DFT results

[HSE06] Ga₂ZnSe₄ (I4̄, no. 82), Ge_Ga defect (site 2 of 2), under +3% of biaxial strain in the (001) plane, 10% Ge: calculated widest gap near the Fermi level = 1.165 eV, calculated gap between filled and empty levels = 0.296 eV, net spin moment of the cell = 1 μB, largest spin moment on one atom = 0.118 μB [expt.: undoped Ga2ZnSe4 (I-4): band gap 2.47 eV (powder, 295 K, diffuse reflectance)]
[PBE] In₄CuAg (I422, no. 97): lattice constant a = 6.844 Å, lattice constant c = 5.566 Å, density = 8.033 g/cm³, mean distance to the nearest neighbour = 2.881 Å, shortest distance between two atoms = 2.783 Å
[PBEsol] zinc-blende BP (F-43m), (110) surface, 4.8 Å film: surface energy = 2.22 J/m²
[r2SCAN] TaLaBa₂O₆ (C2/m, no. 12), Ag_Ba defect, 1 in 8: calculated widest gap near the Fermi level = 3.456 eV, calculated gap between filled and empty levels = 0.575 eV
[PBEsol] Ir₃Li(100) slab (Imm2, no. 44), 4.0 Å film: density of states within about 0.2 eV of the Fermi level = 1.291 states/eV per atom
[PBEsol] Al₃GaIn₂N₆ (Cm, no. 8), Hg_Al defect (site 3 of 3), 16.7% Hg: lattice constant a = 12.11 Å, lattice constant b = 3.274 Å, lattice constant c = 7.917 Å, mean distance from the doped site to its 4 nearest neighbours = 2.239 Å, change in volume per atom = 3.911 %
[r2SCAN] ordered InP₀.₂₅As₀.₅Sb₀.₂₅ (Amm2, no. 38), Sn_As defect, 25% Sn: calculated gap between filled and empty levels = 0.000 eV
[PBE] B2 AlNi(110) slab (Pm3̄m, no. 221), 6.1 Å film: surface energy = 1.57 J/m²